Benchmark for CrUO4 (Pbcn)

Volume
- calculated, HSE06: 12.1 Å³/atom
- calculated, r2SCAN+U: 12.25 Å³/atom
- calculated, r²SCAN: 12.19 Å³/atom
- measured: 12.09 Å³/atom (diffraction)